First-principles data

According to DFT (PBEsol), cubic boron phosphide (remark: without LO-TO splitting) has a highest-frequency Γ mode without LO–TO splitting of 827 cm⁻¹. As measured, it has a highest zone-centre phonon of 794 cm⁻¹ (zinc blende, 300 K, Raman scattering). At the DFT (PBEsol) level, beta-lithium aluminide (remark: without LO-TO splitting) shows a highest-frequency Γ mode without LO–TO splitting of 368 cm⁻¹. At the PET-MAD-S 1.6 (machine-learned potential) level, SnTh₂ [I4/mcm, no. 140] (fixed Th₂Ge cell) (remark: without LO-TO splitting) shows a highest-frequency Γ mode without LO–TO splitting of 199 cm⁻¹. At the PET-OMAD-S (machine-learned potential) level, Cu₃Mg₃As₄ [P4̄3m, no. 215] (remark: without LO-TO splitting) shows a highest-frequency Γ mode without LO–TO splitting of 275 cm⁻¹. According to DFT (r2SCAN), titanium orthosilicate [Cmmm, no. 65] (remark: without LO-TO splitting) has a highest-frequency Γ mode without LO–TO splitting of 874 cm⁻¹. According to DFT (PBE), anatase titanium dioxide [I4₁/amd, no. 141] (remark: without LO-TO splitting) has a highest-frequency Γ mode without LO–TO splitting of 602 cm⁻¹. In the lab, it shows a highest zone-centre phonon of 639 cm⁻¹ (anatase, powder, Raman). According to DFT-LDA, titanium [P6/mmm, no. 191] (remark: without LO-TO splitting) has a highest-frequency Γ mode without LO–TO splitting of 223 cm⁻¹. At the PET-OMat-S (machine-learned potential) level, NiIrRuCu [F4̄3m, no. 216] (remark: without LO-TO splitting) shows a highest-frequency Γ mode without LO–TO splitting of 205 cm⁻¹. According to MACE-MPA-0 (machine-learned potential), PdNi [P6̄m2, no. 187] (remark: without LO-TO splitting) has a highest-frequency Γ mode without LO–TO splitting of 248 cm⁻¹. At the PET-MAD-S 1.6 (machine-learned potential) level, SnCdSSe [P4/mmm, no. 123] (remark: without LO-TO splitting) shows a highest-frequency Γ mode without LO–TO splitting of 130 cm⁻¹. At the MACE-MPA-0 (machine-learned potential) level, Ga₂Co₆Mn₃Ge [P3̄m1, no. 164] (remark: without LO-TO splitting) shows a highest-frequency Γ mode without LO–TO splitting of 250 cm⁻¹. According to SevenNet-l3i5+D3(BJ) (machine-learned potential), InAlO3 [Cm] (remark: without LO-TO splitting) has a highest-frequency Γ mode without LO–TO splitting of 759 cm⁻¹. At the AM05 level, BaB6 [Pm-3m] (remark: without LO-TO splitting) shows a highest-frequency Γ mode without LO–TO splitting of 1143 cm⁻¹. At the DFT (PBE) level, MgOsYLa [F4̄3m, no. 216] (remark: doubtful; without LO-TO splitting) shows a highest-frequency Γ mode without LO–TO splitting of 195 cm⁻¹. According to SevenNet-0 (machine-learned potential), AlGa₂ScO₆ [R3, no. 146] (remark: without LO-TO splitting) has a highest-frequency Γ mode without LO–TO splitting of 653 cm⁻¹. At the DFT (PBEsol) level, L12 NiAu₃ (remark: without LO-TO splitting) shows a highest-frequency Γ mode without LO–TO splitting of 178 cm⁻¹.